monoclinic CaNiScO$_{4}$ (P2/c, No. 13) by r2SCAN+U -> mean atomic volume 13 Å³/atom
BiInO3 (C2/c) by r²SCAN -> mean atomic volume 15 Å³/atom; vs measured: BiInO3 (Pna21): volume = 13.99 Å³/atom (diffraction)
monoclinic Sr$_{2}$WO$_{4}$S (P2/c, No. 13) by r²SCAN -> mean atomic volume 19 Å³/atom
orthorhombic Ti$_{3}$B$_{2}$ (Cmmm, No. 65) by r²SCAN -> mean atomic volume 12 Å³/atom
MgPNS2 (I41cd) by r2SCAN+rVV10 -> mean atomic volume 18 Å³/atom
CrRhSn2 (P-4n2) by r²SCAN -> mean atomic volume 21 Å³/atom
NiFeCrS4 (Imma) by r²SCAN -> mean atomic volume 17 Å³/atom
monoclinic KLiO$_{2}$ (C2/m, No. 12) by r²SCAN -> mean atomic volume 13 Å³/atom
rhombohedral NbRuIn$_{2}$Sn$_{3}$ (R3m, No. 160) by r²SCAN -> mean atomic volume 23 Å³/atom
hexagonal SrAuSb (P6$_{3}$/mmc, No. 194) by r2SCAN+rVV10 -> mean atomic volume 28 Å³/atom; vs measured: volume = 27.40 Å³/atom (diffraction)
CuAlSn2 (P21) by r²SCAN -> mean atomic volume 24 Å³/atom
antiperovskite Fe$_{3}$AlC by GGA-PBEsol -> mean atomic volume 10 Å³/atom
rhombohedral MnGaF$_{3}$ (R3m, No. 160) by HSE -> mean atomic volume 15 Å³/atom
tetragonal GaTa$_{3}$N$_{6}$ (I4$_{1}$/amd, No. 141) by r²SCAN -> mean atomic volume 12 Å³/atom
trigonal CuGaP (P3m1, No. 156) by r2SCAN+rVV10 -> mean atomic volume 17 Å³/atom
trigonal In$_{3}$Ti$_{2}$N$_{5}$ (P3, No. 143) by r²SCAN -> mean atomic volume 14 Å³/atom
orthorhombic MgCoAl (Imma, No. 74) by GGA-PBEsol -> mean atomic volume 14 Å³/atom
monoclinic Pt$_{2}$Se (P2$_{1}$/m, No. 11) by r2SCAN+rVV10 -> mean atomic volume 18 Å³/atom
tetragonal Li$_{2}$Cu$_{4}$AuAsCl (P4/nmm, No. 129) by r²SCAN -> mean atomic volume 15 Å³/atom
VOI (Pmmn) by r2SCAN+rVV10 -> mean atomic volume 20 Å³/atom
NaAg2F6 (C2/c) by HSE -> mean atomic volume 15 Å³/atom
tetragonal CuCdO$_{2}$ (I4$_{1}$/amd, No. 141) by r²SCAN -> mean atomic volume 12 Å³/atom
hexagonal CaAl$_{4}$As$_{4}$S (P6$_{3}$mc, No. 186) by r²SCAN -> mean atomic volume 23 Å³/atom
monoclinic Hf$_{3}$TiN$_{5}$ (Cm, No. 8) by r²SCAN -> mean atomic volume 12 Å³/atom
NbCuAu3As3 (Cm, no. 8) by r2SCAN+rVV10 -> mean atomic volume 18 Å³/atom
rhombohedral Rh$_{2}$Se$_{3}$ (R$\bar{3}$c, No. 167), spin polarisation off by r2SCAN+rVV10 -> mean atomic volume 19 Å³/atom
Al2IrO5 (P21/c) by r²SCAN -> mean atomic volume 9 Å³/atom
monoclinic FeGa$_{2}$Te$_{5}$ (P2$_{1}$/c, No. 14) by r2SCAN+rVV10 -> mean atomic volume 30 Å³/atom
Te2S4 (C2/m) by r2SCAN+rVV10 -> mean atomic volume 28 Å³/atom
rhombohedral Sr$_{4}$RuO$_{6}$ (R$\bar{3}$c, No. 167) by r²SCAN -> mean atomic volume 15 Å³/atom
tetragonal Cu$_{2}$HgRuSe$_{4}$ (I$\bar{4}$2m, No. 121) by r2SCAN+rVV10 -> mean atomic volume 22 Å³/atom
orthorhombic Mn$_{2}$Fe$_{3}$Ge$_{3}$ (Cmcm, No. 63) by r²SCAN -> mean atomic volume 13 Å³/atom